OFR2 run on hexagonal AgMg₅ in P6̄2m finished: average volume per atom = 20.1 Å³/atom
HISS run on Zr4RuCu in Cmmm, -0.5% biaxial strain in the (100) plane finished: average volume per atom = 19.1 Å³/atom
rSCAN run on GaAlNP in P3m1 finished: average volume per atom = 15.2 Å³/atom
HSE06 run on Mo₂GaC MAX phase in P6₃/mmc finished: average volume per atom = 13.1 Å³/atom
PET-OMAD-S (machine-learned potential) run on HfPtCuZn in F-43m finished: average volume per atom = 15.2 Å³/atom
BLYP run on orthorhombic Li₃Zr₃PdPt₂Ga₃ in Imm2 finished: average volume per atom = 16.7 Å³/atom
r2SCAN+D4 run on cubic Li₆PO₅I in F4̄3m finished: average volume per atom = 11.3 Å³/atom
WC run on hexagonal BaPdO₃ in P6₃/mmc finished: average volume per atom = 14.5 Å³/atom
HSE06 run on tetragonal Hf₃ZrTi₂N₆ in P4/mmm finished: average volume per atom = 11.0 Å³/atom
r2SCAN+rVV10+SOC run on GaB4P4Sb in I-4 finished: average volume per atom = 14.2 Å³/atom
BLYP run on rhombohedral Tl₂CdPbBr₆ in R3 finished: average volume per atom = 39.6 Å³/atom
r2SCAN+SOC run on tetragonal YTi₂InC in P4/mmm finished: average volume per atom = 17.9 Å³/atom
r2SCAN+D4+SOC run on tetragonal AuIn₃As₂Te₂ in P4̄m2, at 8 GPa finished: average volume per atom = 27.3 Å³/atom
r2SCAN run on tetragonal RbCsMgBrCl₃ in I4mm finished: average volume per atom = 31.5 Å³/atom
PBEsol run on orthorhombic ordered Sn₀.₁Si₀.₄Ge₀.₅ in Imm2 finished: average volume per atom = 22.5 Å³/atom
LDA run on Al3PAs2 in P3m1 finished: average volume per atom = 21.5 Å³/atom
r2SCAN run on tetragonal BeNaAgSiSe₄ in I4̄, -1.6% uniaxial strain along [110] finished: average volume per atom = 22.9 Å³/atom
r2SCAN run on monoclinic Na₃Tl₂Br₅ in C2/m finished: average volume per atom = 31.2 Å³/atom
r2SCAN run on monoclinic ordered ScAl₀.₂₅Ga₀.₇₅ in Cm, at 20 GPa finished: average volume per atom = 16.5 Å³/atom
PBEsol run on tetragonal Sc₂AuAg in P4/mmm finished: average volume per atom = 19.1 Å³/atom
N12 run on Sc3RuGa2Al3 in P-62m finished: average volume per atom = 17.2 Å³/atom
PBEsol run on cubic Cr₃Si in Pm3̄n, -1.2% biaxial strain in the (110) plane finished: average volume per atom = 10.9 Å³/atom [expt.: unstrained Cr3Si (Pm-3n): volume 11.81 Å³/atom (diffraction)]
PBEsol run on trigonal CoNiW₂P₄ in P3̄m1 finished: average volume per atom = 13.0 Å³/atom
r2SCAN run on triclinic GeO₂ in P1 finished: average volume per atom = 19.6 Å³/atom [expt.: GeO2 (P42/mnm): volume 9.20 Å³/atom (diffraction)]
r2SCAN run on orthorhombic LaPdPt₄ in Cmmm finished: average volume per atom = 18.6 Å³/atom
HSE06+D3(BJ) run on trigonal GeInSbSe in P3m1 finished: average volume per atom = 27.9 Å³/atom
r2SCAN+rVV10 run on chalcostibite CuSbS₂, -0.5% uniaxial strain along [001] finished: average volume per atom = 20.5 Å³/atom [expt.: unstrained CuSbS2 (Pnma): volume 20.69 Å³/atom (diffraction)]
PBEsol run on monoclinic K₂SrCd₂S₄ in C2/m finished: average volume per atom = 26.7 Å³/atom
r2SCAN run on triclinic CuAg₃Si₂Se₆ in P1, at 0.5 GPa finished: average volume per atom = 23.4 Å³/atom
sX-LDA run on orthorhombic KHg₂InSe₄ in I222 finished: average volume per atom = 29.2 Å³/atom
rVV10 run on monoclinic BiSAt in P2₁/m, +1.5% uniaxial strain along [100] finished: average volume per atom = 36.9 Å³/atom
MS0 run on orthorhombic ordered Ga₀.₅Al₀.₅P₀.₅Sb₀.₅ in Pmm2, +2% biaxial strain in the (010) plane finished: average volume per atom = 25.3 Å³/atom